Computed values

1. rhombohedral HfTa$_2$VC$_3$ (space group No. 160): MACE-MPA-0 (machine-learned potential) volume 12 Å³ per atom
2. SrCu4Sn2 (space group I4/mcm), +2.4% biaxial strain in the (001) plane: r2SCAN volume 19 Å³ per atom
3. α-Al$_4$SiC$_4$, at 3 GPa: PBEsol mean electron mass 0.32 electron masses
4. hexagonal TaCu$_2$Al (space group No. 194): PBEsol calculated band gap 0.0 eV
5. high quartz (silicon(IV) oxide), +1.2% uniaxial strain along [0001]: HSE06 lattice constant a 5.039 Å, lattice constant c 5.609 Å, density 2.427 g/cm³, mean distance to the nearest neighbour 1.609 Å, shortest distance from Si to its first shell of neighbours 1.609 Å, longest distance from Si to its first shell of neighbours 1.609 Å [observed: unstrained SiO2 (high quartz, P6222): a = 4.999, c = 5.457 Å; unstrained SiO2 (β-quartz, P6222): density 2.53 g/cm³]
6. monoclinic C$_7$H$_{13}$ClN$_2$O$_5$ (space group No. 14), +3.6% shear strain between [001] and [010]: HSE06+D3(BJ) mean electron mass 3.72 electron masses
7. monoclinic InAl$_2$AsSb$_2$ (space group No. 8): r2SCAN calculated band gap 1.0 eV
8. orthorhombic BaSr$_3$SeTe$_3$ (space group No. 38), +2% biaxial strain in the (010) plane, other dimensions held: PBEsol (remark: doubtful) mean electron mass 0.37 electron masses
9. cubic TiMnCo$_4$ (space group No. 216): LDA calculated band gap 0.0 eV
10. CTe2 (space group P42/mnm): GLLB-SC hole mass (harmonic mean over directions) 0.720 m_e
11. monoclinic Zr$_2$NiGeSi (space group No. 12), -1.2% biaxial strain in the (001) plane: PBEsol volume 16 Å³ per atom
12. RhAsS (space group Pmn21): HSE06 onset of strong absorption (10 per μm) 2.140 eV, reflectance at 589 nm 44.51 %, refractive index at 589 nm 4.977, extinction coefficient at 589 nm 0.388, refractive index at 193 nm 1.775, extinction coefficient at 193 nm 2.596
13. trigonal TiSi$_3$NbC$_5$ (space group No. 156): WC density of states within about 0.2 eV of the Fermi level 0.317 states/eV per atom
14. 6R-tantalum(IV) selenide (space group No. 160), -0.5% biaxial strain in the (0001) plane: r2SCAN+D3(BJ) volume 22 Å³ per atom [observed: unstrained TaSe2 (P63/mmc): volume 21.75 Å³/atom (diffraction)]
15. hexagonal Re$_3$Fe (space group No. 194): r2SCAN (remark: doubtful) net moment 0.4 μB per atom
16. monoclinic Ba$_2$Pd$_2$SeS$_3$ (space group No. 5): rSCAN (remark: doubtful: it includes the strain energy of another functional's geometry) energy of formation -1.4 eV per atom
17. orthorhombic VWRh$_{10}$ (space group No. 44): SevenNet-0 (machine-learned potential) bulk modulus 255 GPa
18. D022 Mn$_3$Ga: TASK (remark: not the ground state) density of states within about 0.2 eV of the Fermi level 0.546 states/eV per atom, mean Fermi velocity 3.976 10⁵ m/s, spin polarisation near the Fermi level -48.39 %, largest spin moment on one atom 3.426 μB [observed: ordered moment 3.29 μB (D0_22, for Mn, 2b site, total magnitude, tilted 21 deg from c-axis, neutron diffraction)]
19. monoclinic La$_4$ScSbSe$_2$ (space group No. 10): r2SCAN lowest optical phonon at the zone centre (negative if imaginary) -98.32 cm⁻¹
20. CoIrSb2O8 (space group P-1), -0.75% biaxial strain in the (010) plane: PBEsol volume 11 Å³ per atom
21. BaHfAs2O8 (space group P-3m1): AM05 mean electron mass 0.50 electron masses
22. monoclinic Hg$_3$STe$_2$ (space group No. 5), C2 order with 48% unlike pairs: PBEsol+D3(BJ) (remark: doubtful: it relaxed to a cell whose proportions differ from the given one's by over 8%) energy relative to the C2 order with 38% unlike pairs 9.340 meV/atom
23. rhombohedral Ca$_2$Ir$_3$Si (space group No. 166): MACE-MPA-0 (machine-learned potential) lowest optical phonon at the zone centre (negative if imaginary) 53.38 cm⁻¹
24. Ba4Pd4Li3CuZn4 (space group R3m): HSE06 energy of formation -0.5 eV per atom
25. BiF3 (space group Fm-3m): GW (G₀W₀@PBE) calculated band gap 5.7 eV
26. orthorhombic TiRuSi (space group No. 62), -1% uniaxial strain along [010]: HSE12s (remark: doubtful: the average over energy may be far from the value at the Fermi level itself, and can even change the other way) density of states within about 0.4 eV of the Fermi level 0.181 states/eV per atom
27. Ba2LuBiO6 (space group C2/m): HSE06 density 8.099 g/cm³, mean distance to the nearest neighbour 2.230 Å, lattice constant a 10.43 Å, lattice constant b 6.020 Å, lattice constant c 6.047 Å, β of the conventional cell 125.4 °
28. hexagonal Hf$_2$ScN (space group No. 194): PET-OMat-S (machine-learned potential) bulk modulus 112 GPa
29. Hf2VIn (space group P4/mmm), +1% biaxial strain in the (001) plane: r2SCAN reflectance at 589 nm 47.02 %, refractive index at 589 nm 3.886, refractive index at 193 nm 1.129, extinction coefficient at 193 nm 2.066
30. GeSbSe (space group C2/m): B3PW91 calculated band gap 1.0 eV
31. monoclinic Sr$_2$Zr$_3$O$_8$ (space group No. 12): rigid-ion Morse (force field) volume 16 Å³ per atom
32. monoclinic TaNbC$_2$ (space group No. 10), P2/m order: PBEsol volume 11 Å³ per atom